Calculated properties

With HSE, we obtain for Ca on a lattice site (Ca_Au) in Au (gold) [#229] (on 1 of 32 sublattice sites) a density of states within about 0.4 eV of the Fermi level of 0.233 states/eV per atom. Calculations on the (11-20) Mg4IrPtSi2 surface [#187] (t_film = 6.3 Å) with rMS-RPBEl yield a calculated band gap of 0.00 eV. With r²SCAN, we obtain for a neutral vanadium vacancy defect (Va_V) (site 4 of 5) in V12Pt3As [#47] (32-atom simulation cell) a density of states within about 0.4 eV of the Fermi level of 1.034 states/eV per atom. Calculations on CsRb3Ge2Cl6Br2 [#38] with LDA (remark: doubtful) yield a hole mass (harmonic mean over directions) of 0.228 m_e. With HISS+SOC, we obtain for the (101) PtTe surface [#131] (t_film = 3.4 Å) (remark: doubtful) an electron affinity of 5.64 eV. With GGA-PBEsol, we obtain for a neutral Y vacancy defect (Vac_Y) in La3Y3ScSe8 [#166] (30-atom cell, μi = μi(pure element)) (remark: doubtful) a defect formation energy of 2.27 eV. Calculations on wolframite-type scandium orthotantalate with DD-PBE0 yield a calculated widest gap near the Fermi level of 6.255 eV and a calculated gap between filled and empty levels of 6.255 eV. With PET-OMat-S (machine-learned potential), we obtain for HfTa3Sb4 [#146] a volume of 20.7 Å³ per atom. With MS-PBEl, we obtain for Tl on the Al site (Tl_Al) in Ag7Al [#225] (on 1 of 4 sublattice sites) (remark: doubtful: it includes the strain energy of another functional's geometry) a substitution energy of 0.72 eV. Calculations on a two-dimensional structure of ThNAt [#129] (3L) with optB86b-vdW yield an electron affinity of 3.13 eV. Calculations on Sn3Si2 [Cm] with LDA yield a density of states within about 0.4 eV of the Fermi level of 0.126 states/eV per atom. With r²SCAN, we obtain for LiAg3Cl4 [#121] a calculated widest gap near the Fermi level of 2.257 eV and a calculated gap between filled and empty levels of 2.257 eV. Calculations on In on the Ta site (In_Ta) in alpha-ditantalum carbide (on 1 of 18 sublattice sites) with AM05 (remark: doubtful: it includes the strain energy of another functional's geometry) yield a substitution energy of 3.38 eV. With HSE, we obtain for the (010) surface of Ti5In [Amm2] (4.4 Å film) a work function of 3.38 eV. Calculations on a neutral Al-on-In antisite defect (Al_In) in BeInAlSe4 [#82] (56-atom cell, μi = μi(pure element)) with rev-vdW-DF2 (remark: doubtful: it includes the strain energy of another functional's geometry) yield a defect formation energy of -0.88 eV. With HSE, we obtain for the (010) surface of Cs2SnHg2Te4 [C2/m] (9.4 Å film) a mean distance to the nearest neighbour of 2.990 Å, a distance between the film's outermost nuclei of 7.870 Å and a shortest distance between two atoms of 2.627 Å. With vdW-DF, we obtain for a neutral Se-on-Te antisite defect (Se_Te) in TiPtSe3Te [#156] (24-atom simulation cell) a density of states within about 0.4 eV of the Fermi level of 0.425 states/eV per atom. Calculations on V substituting for Sn in BeAg2SnS4 [I-4] (1 in 4) with rMGGAC yield a net spin moment of the cell of 1 μB and a largest spin moment on one atom of 1.149 μB. With GGA-PBEsol, we obtain for the (010) Cs2PbBrI3 surface [#71] (t_film = 9.3 Å) an ionization potential of 5.34 eV. Calculations on Y3Al2S6 [C2/m] with r²SCAN yield a density of states within about 0.4 eV of the Fermi level of 0.473 states/eV per atom and an energy of mixing from Al5S6 and Y5S6 in the C2/m structure of 121.3 meV/atom. Calculations on Ti on the In site (Ti_In) in L12 Pt3In [#221] (on 1 of 8 sublattice sites) with GGA-PBEsol yield a density of states within about 0.4 eV of the Fermi level of 0.635 states/eV per atom. Calculations on Ti substituting for Sn in Cu2ZnSnS4 [I-4] (1 in 5) with r²SCAN yield a calculated widest gap near the Fermi level of 0.805 eV and a calculated gap between filled and empty levels of 0.805 eV. Calculations on a neutral Sc self-interstitial (Sc_i) in Sc3InO2 [#59] (24-atom simulation cell) with r²SCAN yield a largest shift of a host atom of 1.693 Å. With HSE, we obtain for Ba3Lu4O9 [#146] a lattice constant a of 6.014 Å, a lattice constant c of 24.99 Å, a density of 7.993 g/cm³, a mean distance to the nearest neighbour of 2.277 Å and a mean distance from Ba to its 3 nearest neighbours of 2.687 Å. In experiments on it, a = 6.03, c = 24.753 Å. Calculations on the (110) ordered PdIn0.5Ga0.5 surface [#123] (t_film = 6.5 Å) with GGA-PBEsol (remark: doubtful) yield a density of states within about 0.2 eV of the Fermi level of 0.615 states/eV per atom. Calculations on O on the N site (O_N) (next to 4 Hf and 2 Zr) in HfZr3TiN5 [#107] (on 1 of 25 sublattice sites) with r²SCAN yield a substitution energy of -1.14 eV. With GGA-PBEsol, we obtain for In on the Pb site (In_Pb) in pyrite-type plumbic oxide (on 1 of 8 sublattice sites) a net spin moment of the cell of 1.031 μB and a largest spin moment on one atom of 0.097 μB. With PET-OMat-S (machine-learned potential), we obtain for CaAgPb2 [#129] a volume of 27.3 Å³ per atom. Calculations on the (100) LaAu2Zn2 surface [#139] (t_film = 6.1 Å) with r2SCAN+SOC yield a calculated band gap of 0.00 eV. Calculations on a neutral Ga vacancy defect (Vac_Ga) (site 1 of 3) in Ga3Al5N7As [#8] (32-atom cell, μi = μi(pure element)) with LDA (remark: doubtful: it includes the strain energy of another functional's geometry) yield a defect formation energy of 1.66 eV. With GGA-PBEsol, we obtain for Mn on the Cr site (Mn_Cr) in CrTi3TaC5 [#160] (on 1 of 4 sublattice sites) a lattice constant a of 3.046 Å, a lattice constant c of 36.54 Å, a mean distance from the doped site to its 6 nearest neighbours of 2.063 Å and a change in volume per atom of -0.204 %. Calculations on the (101) surface of Mn5Fe2Ni3 [P4/mmm] (11.2 Å film) with HSE (remark: doubtful: the cells may be in different spin or electronic states, so their differences needn't come from the stated change) yield a net moment of 2.46 μB per atom.